BaLuCuS2Te (space group Cmcm)
functional: PBEsol
average volume per atom: 25.6 Å^3/atom

Ni2HfSi2 (space group I4/mmm), +1% uniaxial strain along [110]
functional: PET-OMAD-S (machine-learned potential)
average volume per atom: 13.3 Å^3/atom

MgHf2Pt4Zn (space group R-3m), -1.2% uniaxial strain along [0001]
functional: r2SCAN
average volume per atom: 16.6 Å^3/atom

CuMgSTe (space group P4/mmm), at 3 GPa
functional: PBEsol+D3(BJ)
average volume per atom: 18.0 Å^3/atom

Yb4P2O (space group I4/mmm)
functional: HSE06
average volume per atom: 20.7 Å^3/atom

AlCu2Y2 (space group Cmmm)
functional: SevenNet-0 (machine-learned potential)
average volume per atom: 20.3 Å^3/atom

D019 Co3W, +0.8% biaxial strain in the (10-10) plane
functional: HSE06
remark: doubtful
average volume per atom: 11.7 Å^3/atom
measured: unstrained Co3W (P63/mmc): volume = 11.69 Å³/atom (diffraction)

Mo5V3 (space group Cmmm)
functional: MACE-MPA-0 (machine-learned potential)
average volume per atom: 14.9 Å^3/atom

In2NP (space group P3m1), P3m1 order with 12% unlike pairs
functional: PET-OMat-S (machine-learned potential)
average volume per atom: 20.9 Å^3/atom

Na2PtS2 (space group Immm), +1.6% uniaxial strain along [010]
functional: HSE06
average volume per atom: 20.3 Å^3/atom

Zr2N2Te (space group P-3m1), -0.75% uniaxial strain along [11-20]
functional: r2SCAN
average volume per atom: 16.8 Å^3/atom

CuUP2 (space group I4/mmm), +4.5% biaxial strain in the (001) plane
functional: HSE06
remark: doubtful
average volume per atom: 17.8 Å^3/atom